Computed values

PET-OMat-S (machine-learned potential) predicts that MnPt2 (Immm) (on the lattice of VPt2) has a lowest zone-centre optic mode frequency (negative when imaginary) of 93.53 cm-1. PBEsol predicts that Ruddlesden-Popper barium orthostannate ([100] axis strained uniaxially by +4.5%) has a lowest zone-centre optic mode frequency (negative when imaginary) of 77.82 cm-1. PET-OMat-S (machine-learned potential) gives L21 Co₂FeSn an E_f of 0.0 eV/atom. LDA gives rhombohedral LiRhSe₂ (R3m) (remark: doubtful: it includes the strain energy of another functional's geometry) an E_f of -0.7 eV/atom. CAM-B3LYP gives rhombohedral B₂PSb (R3m) ([0001] axis strained uniaxially by +1%) a theoretical energy band gap of 4.1 eV. r2SCAN predicts that rhombohedral ZnHfO₃ (R3c) has an electron effective mass m* of 0.41 m0. WC predicts that tetragonal MoAgZn₂ (P4/mmm) has an average volume per atom of 15 Å^3/atom. PBEsol gives CdZn4Se2Te3 (R3m) (-1% uniaxial strain along [1-100]) an average volume per atom of 27 Å^3/atom. In the lab, unstrained HgSe (F-43m) shows a highest zone-centre phonon of 133 cm⁻¹ (90 K, Raman scattering). PBEsol gives trigonal mercuric selenide (HgSe) (P3₂21) (under uniaxial strain of -2.25% in the [11̄00] direction, other dimensions fixed) (remark: without LO-TO splitting) a highest Γ-point phonon frequency of 210 cm-1. r2SCAN gives monoclinic Sr₂HgO₂Cl₂ (C2/m) an average volume per atom of 22 Å^3/atom. PBEsol gives Pb3GeSi6 (R3m) a lowest zone-centre optic mode frequency (negative when imaginary) of 26.60 cm-1. HSE06 predicts that monoclinic Au₃CuAg₂ (C2/m) has an E_f of 0.0 eV/atom. r2SCAN predicts that monoclinic ordered Mg₀.₄Cd₀.₂Hg₀.₂Zn₀.₂Se (Cm) (remark: without LO-TO splitting) has a highest Γ-point phonon frequency of 299 cm-1. LDA gives rhombohedral BiAsSe₃ (R3m) (pressure: 3 GPa) a theoretical E_g^dir of 0.281 eV. HSE06 gives monoclinic gallium antimonate (GaSbO₄) (P2₁/c) an E_f of -1.6 eV/atom. HSE06 predicts that rhombohedral cadmium cyanamide (CdCN₂) (R3̄m) ((112̄0) in-plane biaxial strain of +3%) has a theoretical E_g^dir of 3.517 eV.